| crystal | symmetry | system | theory | remark | result | lab value |
|---|---|---|---|---|---|---|
| CGaHf2 | R-3m | -1.5% uniaxial deformation along [11-20] | MS-B86bl | - | theoretical VBM–CBM gap 0.00 eV | - |
| P2Te5 | Fdd2 | - | PBEsol | without LO-TO splitting | ω_max(Γ) 306 1/cm | - |
| LuNbO4 | Cmc21 | - | LDA | - | ΔEf -3.32 eV atom⁻¹ | - |
| Zr3Sn | Pm-3m | - | r²SCAN | - | atomic volume 22.3 A^3/atom | Zr3Sn (Pm-3n): volume = 22.31 Å³/atom (diffraction) |
| AgAl5 | P4/mmm | - | PBEsol | - | ρab (phonon-limited, 300 K) 3.988 uOhm cm; c-axis ρe-ph at room temperature 8.375 uOhm cm; λe-ph 0.423; electronic mean free path ℓ at room temperature 14.63 nm | - |
| BiCaHMg | P4/nmm | - | PBEsol | - | atomic volume 21.3 A^3/atom | - |
| Ca2Te3Zn | P-3m1 | - | PBEsol | - | lowest optical phonon frequency at Γ (imaginary shown as negative) 49.59 1/cm; mean high-frequency relative permittivity 9.239; orientationally averaged refractive index in the long-wavelength limit 3.040 | - |
| C3Ge7Si4 | R3m | - | r²SCAN+SOC | - | density of states within about 0.4 eV of the Fermi energy 0.064 states/eV per atom | - |